Calculated properties

We ran GW (G₀W₀@r2SCAN) on LiIrS₂ in P3m1 and found that its theoretical smallest valence-to-conduction band gap at the same k-point is 2.241 eV.
When Ga₇N₂P₂As₃ in R3m is calculated with PBE0 (remark: doubtful: the k-points may have missed a band edge, or a crossing of bands), the theoretical smallest valence-to-conduction band gap at the same k-point is 0.458 eV.
We ran WC on ordered In₀.₈Ga₀.₂N in Immm (remark: doubtful: the gap is so narrow that the bands may be crossed or inverted) and found that its theoretical smallest valence-to-conduction band gap at the same k-point is 0.025 eV. Measurements on In0.8Ga0.2N (alloy, P63mc) find a band gap of 0.98 eV (film, 10 K, photoluminescence).
We ran DFT-HSE06 on ordered Mg₀.₇₅Cd₀.₂₅O in Cmmm and found that its theoretical smallest valence-to-conduction band gap at the same k-point is 4.096 eV.